DFT results

Within SCAN+rVV10, Al2 Ga1 In1 P4 [I4̄] is found to have a calculated widest gap near the Fermi level of 1.943 eV and a calculated gap between filled and empty levels of 1.943 eV. ordered In₀.₅Al₀.₅N [P3m1] (biaxially strained by -0.75% in the ordered crystal's own (0001) plane) was studied in r²SCAN, where its calculated widest gap near the Fermi level equals 0.964 eV and its calculated gap between filled and empty levels equals 0.964 eV. As measured, In0.5Al0.5N (alloy, wurtzite, P63mc) has an optical gap of 2.56 eV (film, sputtered on sapphire, degenerate n-type 10^20-10^21 cm-3, Burstein-Moss shifted). Within r2SCAN+D4, a neutral missing B atom (site 2 of 3) in B3 In1 N4 [P3m1] (32-atom simulation cell) is found to have a calculated widest gap near the Fermi level of 0.868 eV and a calculated gap between filled and empty levels of 0.000 eV. Al4 N8 Sc3 Y1 [Cm] was studied in HLE16, where its calculated widest gap near the Fermi level equals 1.323 eV and its calculated gap between filled and empty levels equals 1.323 eV. Ir at the In position in Ga1 In1 O4 Zn1 [R3m] (site fraction 1/7) was studied in r²SCAN, where its calculated widest gap near the Fermi level equals 1.303 eV and its calculated gap between filled and empty levels equals 0.548 eV. In experiments on undoped Ga1 In1 O4 Zn1 (R-3m), the band gap is 3.27 eV (powder, optical gap). P at the O position (site 2 of 2) in C4 F2 O2 Tl1 [P1̄] (12.5% P-doped) was studied in HSE06 (remark: doubtful), where its calculated widest gap near the Fermi level equals 1.071 eV. Fe at the Ti position (site 1 of 2) in Ba1 O3 Ti1 [C222₁] (site fraction 1/6) was studied in MS0 (remark: doubtful), where its calculated widest gap near the Fermi level equals 1.047 eV. When undoped Ba1 O3 Ti1 (tetragonal perovskite) is measured, the band gap is 3.2 eV (approximate value). Au at the Ge position in chalcopyrite MgGeP₂ (site fraction 1/8) was studied in r2SCAN+rVV10, where its calculated widest gap near the Fermi level equals 1.235 eV and its calculated gap between filled and empty levels equals 0.000 eV. Experiment gives undoped MgGeP2 (sphalerite, F-43m) a band gap of 2.0 eV. Within DD-RSH-CAM, ordered Mg₂.₅Zn₀.₅N₂ [Pmmn] is found to have a calculated widest gap near the Fermi level of 2.530 eV and a calculated gap between filled and empty levels of 2.530 eV. Zn at the Cd position (site 2 of 2) in ordered Cd₀.₇₅Hg₀.₂₅Te [Pmm2] (site fraction 1/12) was studied in HSE06, where its calculated widest gap near the Fermi level equals 1.139 eV and its calculated gap between filled and empty levels equals 1.139 eV. As measured, Cd0.75Hg0.25Te (alloy, F-43m) has an optical gap of 1.03 eV (film, electrodeposited, annealed at 300 C, optical absorption). H at the O position in 3R-ScAgO₂ (site fraction 1/26) was studied in vdW-DF-C09, where its calculated widest gap near the Fermi level equals 2.166 eV and its calculated gap between filled and empty levels equals 0.000 eV. As measured, undoped ScAgO2 (R-3m) has an optical gap of 3.8 eV (powder, diffuse reflectance). Within RS-DDH, Na at the Li position in Li1 O1 [C2/m] (site fraction 1/24) is found to have a calculated widest gap near the Fermi level of 7.078 eV and a calculated gap between filled and empty levels of 7.078 eV. In the lab, undoped Li1 O1 (P63/mmc) shows an optical gap of 3.0 eV (powder, 295 K, UV/Vis diffuse reflectance). Within HSE06, Si at the N position in N1 Nb1 O2 Sr1 [P4mm] (site fraction 1/8) is found to have a calculated widest gap near the Fermi level of 1.040 eV and a calculated gap between filled and empty levels of 0.000 eV. In experiments on undoped N1 Nb1 O2 Sr1 (perovskite, I4/mcm), the band gap is 1.8 eV (powder, UV-vis diffuse reflectance spectroscopy). Within HSE06+D3(BJ), Br6 Sn1 Zr1 [C2/m] is found to have a calculated widest gap near the Fermi level of 2.533 eV and a calculated gap between filled and empty levels of 2.533 eV. Within HSE06, Bi substituting for Se in a sheet of Mo2SSeTe2 (1 in 6) is found to have a calculated widest gap near the Fermi level of 0.858 eV, a net spin moment of the cell of 1 μB and a largest spin moment on one atom of 0.402 μB. P at the N position (site 1 of 4) in ordered In₀.₂₅Al₀.₇₅N [P2₁] (site fraction 1/16) was studied in evGW0@r2SCAN, where its calculated widest gap near the Fermi level equals 3.807 eV and its calculated gap between filled and empty levels equals 3.807 eV. S at the Se position (site 2 of 2) in Ag2 Hg1 Se3 Si1 Te1 [Cm] (site fraction 1/12) was studied in B3LYP, where its calculated widest gap near the Fermi level equals 1.125 eV and its calculated gap between filled and empty levels equals 1.125 eV. A neutral missing Si atom in a sheet of As1 S1 Si1 (36-atom simulation cell) was studied in GGA-PBEsol, where its calculated widest gap near the Fermi level equals 1.332 eV and its calculated gap between filled and empty levels equals 0.000 eV. Within revTPSS, Ca substituting for Mg in BaMg2Sb2 [I4/mmm] (1 in 18) is found to have a calculated widest gap near the Fermi level of 0.361 eV and a calculated gap between filled and empty levels of 0.361 eV. A neutral missing Pd atom (next to 2 S and 2 Se) in ordered PdSe₀.₅S₁.₅ [P2₁] (24-atom simulation cell) was studied in HSE06, where its calculated widest gap near the Fermi level equals 0.675 eV and its calculated gap between filled and empty levels equals 0.000 eV. AlB2P2As [P21] was studied in HSE06, where its calculated widest gap near the Fermi level equals 0.947 eV and its calculated gap between filled and empty levels equals 0.947 eV. Within mTASK, As substituting for Bi in MgBi2O6 [P42/mnm] (6.25% As) is found to have a calculated widest gap near the Fermi level of 0.654 eV and a calculated gap between filled and empty levels of 0.654 eV. Experimentally, MgBi2O6 (P42/mnm) has a band gap of 1.8 eV (approximate, n-type conducting). Within HSE06+D3(BJ), Pt at the Au position (next to 2 Br) in Au4 Br3 F1 [Cmm2] (site fraction 1/16) is found to have a calculated widest gap near the Fermi level of 1.240 eV and a calculated gap between filled and empty levels of 0.000 eV. Within evGW0@r2SCAN, Sb at the P position in Au2 K1 P1 Se4 [I222] (site fraction 1/4) is found to have a calculated widest gap near the Fermi level of 1.829 eV and a calculated gap between filled and empty levels of 1.829 eV.